{"compound": "Sr₂SiPtO₆", "space_group": "No. 87", "method": "N12", "average volume per atom [A^3/atom]": 11}
{"compound": "naphthalene (C₁₀H₈)", "system": "at a pressure of 1 GPa", "method": "non-SCC DFTB+LJ (tight binding)", "calculated E_gap [eV]": 3.7, "lab value": "C10H8 (P21/c) at ambient pressure: optical gap 3.9 eV (lowest singlet exciton)"}
{"compound": "Cu₈Ge", "space_group": "No. 139", "system": "+1% (001) biaxial strain, out-of-plane dimension fixed", "method": "DFT-PBEsol", "electronic DOS in a window of about ±0.2 eV centered on the Fermi energy [states/eV per atom]": 0.299, "strain energy [meV atom⁻¹]": 2.247, "average in-plane stress (σ_xx + σ_yy)/2 (tensile > 0) [GPa]": 3.146}
{"compound": "HfMnRhGe", "space_group": "No. 216", "method": "BEEF-vdW", "average volume per atom [A^3/atom]": 15}
{"compound": "beta-TeO₂", "system": "(001) biaxial strain, ε = -3%", "method": "RS-DDH", "calculated smallest direct gap [eV]": 3.747, "lab value": "unstrained TeO2 (Pbca): optical gap 3.7 eV (optical absorption)"}
{"compound": "NbTe₂", "space_group": "No. 194", "system": "(0001) biaxial strain, ε = -1%", "method": "vdW-DF3-opt2", "electronic DOS in a window of about ±0.4 eV centered on the Fermi energy [states/eV per atom]": 0.670}
{"compound": "B₈N₂AsP₃Sb₂", "space_group": "No. 5", "method": "DFT-r2SCAN", "remark": "doubtful", "hole eff. mass (directional harmonic avg.) [m₀]": 0.459}
{"compound": "K2NaYCl6", "space_group": "R-3", "system": "+1.5% biaxial strain in the (0001) plane", "method": "DFT-HSE06", "onset energy of strong light absorption (abs. coeff. 10/μm) [eV]": 6.906, "R at 589 nm [%]": 5.541, "RI at 589 nm": 1.616, "optical extinction coefficient at a wavelength of 589 nm": 0.000, "RI at 193 nm": 2.004, "optical extinction coefficient at a wavelength of 193 nm": 0.000}
{"compound": "In₄NPBi₂", "space_group": "No. 156", "system": "at a pressure of 2 GPa", "method": "WC", "remark": "doubtful", "electronic DOS in a window of about ±0.2 eV centered on the Fermi energy [states/eV per atom]": 0.443}
{"compound": "Zr₂Co₃NiSi₄", "space_group": "No. 21", "method": "DFT-PBEsol", "average volume per atom [A^3/atom]": 13}
{"compound": "TaMoNi12Ga2", "space_group": "I4/mmm", "method": "MACE-MPA-0 (machine-learned potential)", "lowest optical phonon frequency at Γ (imaginary shown as negative) [cm-1]": 105.6}
{"compound": "AgAlTiSe₄", "space_group": "No. 82", "method": "DFT (LDA)", "median optical transition energy E_med [eV]": 3.167}
{"compound": "YScIn₂N₄", "space_group": "No. 160", "system": "(0001) biaxial strain, ε = +3%", "method": "DFT-r2SCAN", "strain component in the direction normal to (0001) [%]": -1.557}
{"compound": "In₂PAs", "space_group": "No. 6", "method": "mBJ", "electron band mass [m₀]": 0.08}
{"compound": "Co₂PtPd", "space_group": "No. 123", "system": "uniaxial strain ε = +1% along [001]", "method": "DFT-PBEsol", "average volume per atom [A^3/atom]": 13}
{"compound": "BiNiO₃", "space_group": "No. 160", "system": "with the lattice vectors of BiFeO₃", "method": "DFT-r2SCAN", "electronic DOS in a window of about ±0.2 eV centered on the Fermi energy [states/eV per atom]": 0.210, "spin polarisation near the Fermi level [%]": 64.53, "largest local magnetic moment (spin contribution) [μ_B]": 1.130, "lab value": "unstrained BiNiO3 (P-1): ordered moment 1.76 μB (for Ni, 5 K, neutron powder diffraction)"}
{"compound": "HfPo", "space_group": "P63/mmc", "method": "DFT-PBEsol", "ΔE_f [eV/atom]": 0.0}
{"compound": "TiRuRhTl", "space_group": "No. 216", "method": "WC", "electronic DOS in a window of about ±0.2 eV centered on the Fermi energy [states/eV per atom]": 0.198, "average Fermi velocity [10⁵ m/s]": 3.364}
{"compound": "Nb₃Co₃Cu₄", "space_group": "No. 156", "method": "DFT-PBEsol", "net spin moment [μB/atom]": 0.4}
{"compound": "AgZn₂GaO₄", "space_group": "No. 39", "method": "DFT-r2SCAN", "median optical transition energy E_med [eV]": 5.681, "relative energy E_rel (reference: I4̄2m ordering) [meV atom⁻¹]": 37.11}
{"compound": "LuCu₆N₈", "space_group": "No. 225", "method": "DFT-PBEsol", "electronic DOS in a window of about ±0.4 eV centered on the Fermi energy [states/eV per atom]": 0.532, "spin polarisation near the Fermi level [%]": 4.13, "arithmetic mean of the Voigt and Reuss shear moduli [GPa]": 22.53, "isotropic Young's modulus in the Voigt–Reuss–Hill (VRH) scheme [GPa]": 64.35, "C11 [GPa]": 167.5, "C12 [GPa]": 140.2}
{"compound": "CoAgNi₅", "space_group": "No. 160", "method": "DFT-r2SCAN", "average volume per atom [A^3/atom]": 12}
{"compound": "CrRh₄", "space_group": "No. 87", "method": "rSCAN", "remark": "doubtful: it includes the strain energy of another functional's geometry", "ΔE_f [eV/atom]": -0.1}
{"compound": "WRh2Ga", "space_group": "I4/mmm", "method": "MACE-MPA-0 (machine-learned potential)", "ΔE_f [eV/atom]": -0.3}